DFT (PBEsol) gives trigonal AgCuIn$_{2}$ [P3m1] a DOS within ~0.2 eV of E$_{F}$ of 0.348 states/eV per atom, an elastic tensor component C$_{11}$ of 74.55 GPa, an elastic tensor component C$_{12}$ of 64.18 GPa, an elastic tensor component C$_{13}$ of 62.72 GPa, an elastic tensor component C$_{33}$ of 119.3 GPa and an elastic tensor component C$_{44}$ of -6.65 GPa.
PW91 gives hexagonal Nb$_{2}$SiAs [P6$_{3}$/mmc] a DOS within ~0.2 eV of E$_{F}$ of 0.404 states/eV per atom.
r2SCAN meta-GGA predicts that fcc titanium has a DOS within ~0.2 eV of E$_{F}$ of 1.570 states/eV per atom, an average band velocity magnitude at E$_{F}$ of 3.473 10⁵ m/s, a Drude plasma energy ħω_p averaged over directions of 5.650 eV, a direction-averaged resistivity scaling figure of merit (ρ$_{0λ}$) of 5.930 10⁻¹⁶ Ω m² and an E − E$_{hcp}$ of 71.07 meV per atom. Experimentally, Ti (P63/mmc) has a plasma energy of 2.52 eV (Drude fit by eye to infrared optical constants).
DFT (PBE) predicts that tetragonal CaNi$_{2}$Si$_{2}$ [I4/mmm] has a DOS within ~0.2 eV of E$_{F}$ of 0.576 states/eV per atom.
DFT (PBE) predicts that hexagonal Ti$_{2}$Mg [P6$_{3}$/mmc] has a DOS within ~0.2 eV of E$_{F}$ of 1.548 states/eV per atom, a spin polarisation of the electronic states near the Fermi level of -15.28 % and a largest local magnetic moment (spin contribution) of 0.621 Bohr magnetons.
DFT (PBE) predicts that hexagonal Mo$_{2}$CGe [P$\bar{6}$m2] has a DOS within ~0.2 eV of E$_{F}$ of 0.438 states/eV per atom and an average band velocity magnitude at E$_{F}$ of 4.235 10⁵ m/s.
DFT-LDA predicts that niggliite (PtSn) has a DOS within ~0.2 eV of E$_{F}$ of 0.364 states/eV per atom and an average band velocity magnitude at E$_{F}$ of 9.855 10⁵ m/s.
PBEsol+SOC predicts that rock-salt niobium monocarbide has a DOS within ~0.2 eV of E$_{F}$ of 0.359 states/eV per atom and an average band velocity magnitude at E$_{F}$ of 8.162 10⁵ m/s.